Simulation summary

crystal, space group, case, lab value, method, remark, result
Mg8S7Se, P3m1, -, -, DFT (LDA), -, density 2.322 g/cm³; mean distance to the nearest neighbour 2.427 Å; lattice constant a 3.982 Å; lattice constant c 25.91 Å; mean distance from the Mg site to its 4 nearest neighbours 2.436 Å
AuCsSe, Cmcm, uniaxial [100] strain of +2.4%, -, DFT-PBE, -, "energy relative to the unstrained cell 1.755 meV/atom; uniaxial stress, positive in tension 0.591 GPa"
cubic TaKO3, -, -, -, revPBE, doubtful, hole mass (harmonic mean over directions) 1.516 m_e
delta-TiN, -, uniaxial [001] strain of -1.5%, -, DFT (r2SCAN), -, "density of states within about 0.2 eV of the Fermi level 0.406 states/eV per atom; mean Fermi velocity 7.312 10⁵ m/s; energy relative to the unstrained cell 3.768 meV/atom; uniaxial stress, positive in tension -8.858 GPa"
GaLiSe2, R3m, -, -, DFT-PBEsol, -, energy of formation -0.8 eV per atom
VTaN2, P-6m2, "biaxial ε∥ = +1%, (0001) plane", -, DFT (r2SCAN), without LO-TO splitting, top optical phonon 641 cm⁻¹
cubic PbCsBr3, -, [110]–[001] shear strain: +4.5%, -, CHGNet 0.3.0+D3(BJ) (machine-learned potential), without LO-TO splitting, top optical phonon 118 cm⁻¹
GaAlSe3, C2/m, "+2% biaxial strain in the (001) plane, other dimensions held", -, DFT-PBE, -, mean distance to the nearest neighbour 2.493 Å; shortest distance from Al to its first shell of neighbours 2.563 Å; longest distance from Al to its first shell of neighbours 2.699 Å
MgSnCd2O4, P4mm, at a pressure of 10 GPa, -, HSE03, -, calculated smallest direct gap 1.872 eV
BaCaTi2O6, P4mm, "+3% biaxial strain in the (001) plane, other dimensions held", -, DFT-PBE, doubtful, hole mass (harmonic mean over directions) 1.677 m_e
Sn3Ge3Si4, Imm2, -, -, SevenNet-0 (machine-learned potential), -, energy of formation 0.1 eV per atom
ordered SrHf0.5Zr0.5SO2, I4/m, -, -, MACE-MPA-0 (machine-learned potential), -, volume 17 Å³ per atom
Hf4ZrO10, C2/m, at 5 GPa, -, WC, -, volume 11 Å³ per atom
ordered Hg0.5Zn0.5Se, P3m1, -, -, DFT-PBEsol, -, energy of formation -0.4 eV per atom
GaAl3N4, P-43m, -, "Al0.75Ga0.25N (alloy, wurtzite, P63mc): band gap = 5.25 eV (film, 300 K, deep-UV photoluminescence)", GW (G₀W₀@PBE), -, calculated band gap 4.7 eV
Ru7Nb2Ta5, P4/mmm, "biaxial ε∥ = +4.5%, (001) plane", -, DFT-PBEsol, -, strain normal to the (001) plane -9.516 %
PbSeO3, -, free-standing 2D crystal, -, HSE06@PBE, -, ionization potential 7.1 eV
ordered Hf0.25Zr0.75O2, C2/m, -, -, DFT (r2SCAN), -, energy of formation -3.8 eV per atom
ordered PtS0.5Se1.5, P-3m1, "ordered, space group P-3m1, 12% unlike pairs", -, DFT-PBE, doubtful: it includes the strain energy of another functional's geometry, energy relative to the P-3m1 order with 25% unlike pairs -0.617 meV/atom
ordered MoS0.25Se0.25Te1.5, P3m1, -, -, DFT-PBEsol, doubtful: the gap is so narrow that the bands may be crossed or inverted, calculated band gap 0.1 eV
NiPtPd3Si5, P4mm, with the lattice vectors of Co3PtNiSi5, -, DFT-PBE, -, mean distance to the nearest neighbour 2.455 Å; mean distance from the Pd site to its first shell of neighbours 2.565 Å
ordered Cd0.5Hg0.5S, P3m1, -, -, optB88-vdW, -, lowest optical phonon at the zone centre (negative if imaginary) 26.22 cm⁻¹
trigonal Te, P3121, +0.75% biaxial strain in the (10-10) plane, unstrained Te (P3121): volume = 33.99 Å³/atom (diffraction), DFT-PBE, -, volume 35 Å³ per atom
SnGe, P63mc, -, -, SevenNet-l3i5 (machine-learned potential), -, bulk modulus 56 GPa